rhombohedral LiIrPb₂O₆ [R3, rhombohedral] was studied in MACE-MPA-0 (machine-learned potential) (remark: doubtful: it relaxed to a cell whose proportions differ from the given one's by over 8%), where its atomic volume equals 14.4 Å^3/atom. Within PBE+U, EuIr4Rh4Co4 [I4/mmm] is found to have an atomic volume of 15.3 Å^3/atom. Within DFT (PBEsol), rhombohedral In₂Al₅P₄As₃ [R3m, rhombohedral] is found to have an atomic volume of 22.8 Å^3/atom. Within DFT (PBEsol), cubic GeHfO₃ [Pm-3m, cubic] (under an applied pressure of 9 GPa) is found to have an atomic volume of 12.8 Å^3/atom. tetragonal Fe₂AgAl₃ [P4/mmm, tetragonal] was studied in optPBE-vdW, where its atomic volume equals 13.5 Å^3/atom. hexagonal Zr₆MnSn₂ [P-62m, hexagonal] was studied in PET-OMat-S (machine-learned potential), where its atomic volume equals 21.6 Å^3/atom. Within DFT (PBEsol), monoclinic Nb₄Co₃Ni₃Ga₂ [Pm, monoclinic] is found to have an atomic volume of 12.9 Å^3/atom. orthorhombic AlSF [Amm2, orthorhombic] was studied in rev-vdW-DF2, where its atomic volume equals 19.0 Å^3/atom. hexagonal zinc nitride [P6₃/mmc, hexagonal] was studied in PET-OMAD-S (machine-learned potential), where its atomic volume equals 11.5 Å^3/atom. Within rVV10, C22H12N2O2S [P-1] (at 3 GPa) is found to have an atomic volume of 8.7 Å^3/atom. Experiment gives C22H12N2O2S (P-1) at ambient pressure a volume of 10.21 Å³/atom (173 K, diffraction). Within GFN1-xTB (tight binding), hexagonal ordered W₀.₂₅Mo₀.₇₅Se₂ [P-6m2, hexagonal] (biaxially strained by -3% in the (0001) plane) (remark: doubtful: it relaxed to a cell whose proportions differ from the given one's by over 8%) is found to have an atomic volume of 18.7 Å^3/atom. Within EAM (force field), orthorhombic Fe₃Pd [Immm, orthorhombic] is found to have an atomic volume of 12.3 Å^3/atom. In experiments on Fe3Pd (Pm-3m), the volume is 13.91 Å³/atom (diffraction). tetragonal WIr₂Co [I4/mmm, tetragonal] (all spins aligned parallel) was studied in MS1 (remark: doubtful), where its atomic volume equals 13.6 Å^3/atom. rhombohedral Co₄NiVS₈ [R3m, rhombohedral] was studied in DFT (PBEsol), where its atomic volume equals 14.2 Å^3/atom. V2MoO8 [C2/m] (at 6 GPa) was studied in r2SCAN meta-GGA, where its atomic volume equals 12.1 Å^3/atom. In experiments on V2MoO8 (Cmm2) at ambient pressure, the volume is 13.18 Å³/atom (diffraction). Within WC, cubic CaSiO3 perovskite [Pm-3m] is found to have an atomic volume of 9.1 Å^3/atom. When CaSiO3 (P-1) is measured, the volume is 13.23 Å³/atom (diffraction).